Simulation summary

We ran rMS-RPBEl on RbAgS3 [C2/c] (remark: doubtful: it includes the strain energy of another functional's geometry) and found that its formation enthalpy is -0.37 eV/atom.
We ran PET-OMat-S (machine-learned potential) on Sr2Pt8SbP11 [P1] and found that its formation enthalpy is -0.77 eV/atom.
When tetragonal Cu₄Pt₅Mo [P4/mmm, no. 123] is calculated with PBEsol, the formation enthalpy is -0.19 eV/atom.
When tetragonal ZnLa₂Mg [P4/mmm, no. 123] is calculated with HSE06 (remark: doubtful: it includes the strain energy of another functional's geometry), the formation enthalpy is -0.26 eV/atom.
We ran LDA on a two-dimensional structure of rhombohedral ZrTl₂Br₆ [R-3, no. 148] (1 ML) (remark: doubtful: it includes the strain energy of another functional's geometry) and found that its formation enthalpy is -1.36 eV/atom.
When monoclinic Be₂Si₂PAs₃ [C2, no. 5] is calculated with PBEsol, the formation enthalpy is -0.25 eV/atom.
When cubic In₄Pt₃Pd [Im-3m, no. 229] is calculated with SevenNet-l3i5 (machine-learned potential), the formation enthalpy is -0.44 eV/atom.
In the lab, Pd3Hf (P63/mmc) shows a formation enthalpy of -0.9172 eV/atom (powder, direct synthesis calorimetry). When rhombohedral Pd₃Hf [R-3m, no. 166] is calculated with HSE06 (remark: doubtful: it includes the strain energy of another functional's geometry), the formation enthalpy is -1.03 eV/atom.
When monoclinic CdZnCs₄Sb₂H₂ [Pm, no. 6] is calculated with PBEsol, the formation enthalpy is -0.33 eV/atom.
We ran r²SCAN on tetragonal Ga₅Ti₂ [P4/mbm, no. 127] and found that its formation enthalpy is -0.42 eV/atom.
When rhombohedral HgMg₃TeSe₃ [R3m, no. 160] is calculated with MS2 (remark: doubtful: it includes the strain energy of another functional's geometry), the formation enthalpy is -0.98 eV/atom.
We ran r2SCAN+D3(BJ) on orthorhombic W₂Ir₂ZrHf [Imm2, no. 44] and found that its formation enthalpy is -0.50 eV/atom.
When rhombohedral V₆Ta₇ [R-3m, no. 166] is calculated with PBEsol, the formation enthalpy is -0.04 eV/atom.
When tetragonal Rh₂CaSi₂ [I4/mmm, no. 139] is calculated with r2SCAN+SOC (remark: doubtful: it includes the strain energy of another functional's geometry), the formation enthalpy is -1.04 eV/atom.
When tetragonal AuPdLaGe₂ [P4/nmm, no. 129] is calculated with r²SCAN, the formation enthalpy is -0.79 eV/atom.
When PdSeI2 [P-1] is calculated with MACE-MPA-0+D3(BJ) (machine-learned potential), the formation enthalpy is -0.42 eV/atom.
When orthorhombic AlCu₄Ti [Cmmm, no. 65] is calculated with RPA@r2SCAN, the formation enthalpy is -0.20 eV/atom.
We ran MACE-MPA-0 (machine-learned potential) on Cd5SSe4 [I4/m] and found that its formation enthalpy is -0.49 eV/atom.
We ran HSE06 on rhombohedral Sn₃AgAu₃ [R-3, no. 148] and found that its formation enthalpy is -0.05 eV/atom.
We ran PBEsol on HfTi2CrC4 [C2/m] and found that its formation enthalpy is -0.61 eV/atom.
We ran rev-vdW-DF2 on trigonal Ga₂Zn₂MgBa [P-3m1, no. 164] (remark: doubtful: it includes the strain energy of another functional's geometry) and found that its formation enthalpy is -0.32 eV/atom.
We ran r²SCAN on tetragonal BiIn₃Te₄ [I4/mmm, no. 139] and found that its formation enthalpy is -0.32 eV/atom.
When trigonal Sn₆CuAu₅ [P-31m, no. 162] is calculated with optPBE-vdW (remark: doubtful: it includes the strain energy of another functional's geometry), the formation enthalpy is -0.11 eV/atom.
In experiments on Bi2O3 (P21/c), the formation enthalpy is -573.9 kJ/mol. When orthorhombic bismuth oxide [Pbcn, no. 60] is calculated with MACE-MPA-0 (machine-learned potential) (remark: doubtful: it relaxed to a cell whose proportions differ from the given one's by over 8%), the formation enthalpy is -1.39 eV/atom.